Simulation summary

Calculations on Ca₃Pb (space group Pm3̄m) with PBEsol (remark: doubtful: the cell and its end members may not have kept one structure) yield a ΔE_mix vs. Fm3̄m Ca and Fm3̄m Pb of -416.0 meV atom⁻¹.
With PET-OMat-S (machine-learned potential), we obtain for CsNiCl₃ (cesium nickel chloride) (space group P6₃/mmc) a bulk modulus of 16 GPa. Experimentally, CsNiCl3 (P63/mmc) has a bulk modulus of 22 GPa (295 K, from ultrasonic elastic constants).
With r2SCAN, we obtain for the TaNb₂N₃(101̄0) surface (space group R32) (8.9 Å thick) a vacuum work function of 4.22 eV.
Calculations on Co₃NiSi₄ (space group R3) with PBE yield an electronic DOS in a window of about ±0.4 eV centered on the Fermi energy of 0.341 states/eV per atom.
With revPBE, we obtain for hcp palladium (space group P6₃/mmc) an electronic DOS in a window of about ±0.2 eV centered on the Fermi energy of 2.462 states/eV per atom and a mean Fermi velocity ⟨v_F⟩ of 2.122 10⁵ m/s.
Calculations on a (1 0 0) slab of PtBi₂ (platinum dibismuthide) (space group I4/mmm) (5.1 Å thick) with PBE yield an electronic DOS in a window of about ±0.2 eV centered on the Fermi energy of 0.408 states/eV per atom.
Calculations on the (11-20) surface of Ga2AsSb (space group P3m1) (8.4 Å film) with HSEsol yield an ionisation energy of 5.37 eV.
With PBE, we obtain for the Zr₄CoAu(1 0 0) surface (space group I422) (6.7 Å thick) a vacuum work function of 3.14 eV.
With PBEsol, we obtain for Pd₃Ag₂CuSn₂ (space group Pmm2) a bulk modulus of 143 GPa.
Calculations on the (11-20) surface of Si3C (space group R3m) (13.2 Å film) with PBEsol yield an E_surf of 0.87 J/m².
With rSCAN, we obtain for Ta4Fe4BiSb3 (space group P-43m) a formation energy of -0.09 eV/atom.
Calculations on Mn4Ru2SiGe (space group P-4m2) with revTPSS (remark: doubtful) yield an electronic DOS in a window of about ±0.4 eV centered on the Fermi energy of 0.455 states/eV per atom and a largest local spin magnetic moment μ_spin of 2.743 μB.
With MACE-MPA-0 (machine-learned potential), we obtain for a (0 0 1) slab of FeGa₃ (iron trigallide) (space group P4₂/mnm) (9.7 Å thick) an E_surf of 1.27 J/m².
With PBEsol, we obtain for the Cd₂SeTe(112̄0) surface (space group P3m1) (8.9 Å thick) a ⟨d_NN⟩ of 2.642 angstrom, a film thickness (nucleus to nucleus) of 7.464 angstrom and a shortest nearest-neighbor distance of 2.571 angstrom.
With PBEsol, we obtain for BiP (space group R3m) a formation energy of 0.05 eV/atom.
With rev-vdW-DF2, we obtain for WN (tungsten mononitride) (space group P6₃mc) a mean atomic volume of 11.7 Å³ per atom. Experiment gives WN (P-6m2) a volume of 10.23 Å³/atom (diffraction).